Computed values

We ran HSE06 on Ba2NiPt3Sb4 [P-4m2] and found that its calculated band gap is 0.0 eV.
When LaNiPO [P4/nmm] is calculated with HSE06, the calculated band gap is 0.0 eV. Measurements on it find a band gap of 0 eV (ZrCuSiAs type, a metal, no gap).
We ran HSE06 on monoclinic ThRb₂Cl₄F₂ [C2/m] and found that its calculated band gap is 6.3 eV.
We ran r²SCAN+rVV10 on rhombohedral C₉H₆N₁₂S₄Zn₄ [R3m] and found that its calculated band gap is 4.0 eV.
We ran HSE06 on monoclinic SnLiRbAs₂ [C2/m] and found that its calculated band gap is 0.6 eV.
When CsPtIO6 [P312] is calculated with HSE06, the calculated band gap is 3.8 eV.
When tetragonal Cu₂La₂O₅ [P4₂/m] is calculated with r²SCAN+U, the calculated band gap is 1.5 eV.
We ran HSE06 on CeAc3O6 [R-3] and found that its calculated band gap is 1.9 eV.
When tetragonal AuAgRb₂Br₆ [I4/mmm] is calculated with HSE06, the calculated band gap is 0.7 eV.
When chalcopyrite GaInP₂ [I-42d] is calculated with GW (G0W0@r²SCAN), the calculated band gap is 2.0 eV. In the lab, Ga0.5In0.5P (alloy, F-43m) shows a band gap of 1.92 eV (298 K, totally disordered alloy, near 1:1 Ga:In).
We ran HSE06 on WICl3 [C2/c] and found that its calculated band gap is 1.1 eV.
When tetragonal Al₂GaCu₅ [I4/mmm] is calculated with r2SCAN, the calculated band gap is 0.0 eV.
When monoclinic Re₂SCl₈ [C2/m] is calculated with HSE06, the calculated band gap is 0.8 eV.
When orthorhombic Dy₂B₄C [Immm] is calculated with r2SCAN (remark: 4f levels left out), the calculated band gap is 0.0 eV.
We ran HSE06 on tetragonal InZn₂AgTe₄ [I-42m] and found that its calculated band gap is 1.5 eV.
We ran HSE06 on monoclinic RbEuSe₂O₈ [C2/m] and found that its calculated band gap is 3.5 eV.
When monoclinic InP₃O₉ [Cc] is calculated with GW (G0W0@r²SCAN), the calculated band gap is 8.3 eV. When InP3O9 (phase not stated) is measured, the band gap is 5.6 eV.
When orthorhombic BaLi₂P₄ [Fddd] is calculated with r2SCAN, the calculated band gap is 0.0 eV.
When Sr2Mg(BO3)2 [R-3m] is calculated with r2SCAN, the calculated band gap is 5.2 eV. Experimentally, Sr2Mg(BO3)2 (C2/m) has an optical gap of 7.21 eV (single crystal, UV cut-off edge in transmission).
When triclinic C₆H₅O₂N [P-1] is calculated with r²SCAN+rVV10, the calculated band gap is 3.5 eV.
We ran r2SCAN on Ca2InGaS5 [Cmc21] and found that its calculated band gap is 2.3 eV.
We ran HSE06 on Rb2TcCl2F4 [C2/m] and found that its calculated band gap is 3.9 eV.
We ran HSE06 on BaP4O11 [P21/c] and found that its calculated band gap is 7.2 eV.
When triclinic C₁₁H₁₄N₂OS [P-1] is calculated with HSE06, the calculated band gap is 4.2 eV.
When Na2AlF5 [Cmcm] is calculated with HSE06, the calculated band gap is 8.8 eV.
We ran r²SCAN+rVV10 on rhombohedral Tm₃ErLi₄Te₈ [R-3m] (remark: 4f levels left out) and found that its calculated band gap is 1.3 eV.
We ran HSE06 on rhombohedral CrCdF₆ [R-3] and found that its calculated band gap is 3.1 eV.
We ran HSE06 on triclinic Li₂K₂GeO₄ [P-1] and found that its calculated band gap is 5.4 eV.
We ran HSE06 on KAg3Te2 [C2/m] and found that its calculated band gap is 0.9 eV.
We ran r2SCAN on orthorhombic AgTmSe₂ [P2₁2₁2₁] (remark: 4f levels left out) and found that its calculated band gap is 1.6 eV.
When MgPd2CuH [P4/mmm] is calculated with r2SCAN, the calculated band gap is 0.0 eV.
We ran HSE06 on monoclinic Sm₂Ce₂C₂Br₂Cl₃ [C2/m] (remark: 4f levels left out) and found that its calculated band gap is 0.0 eV.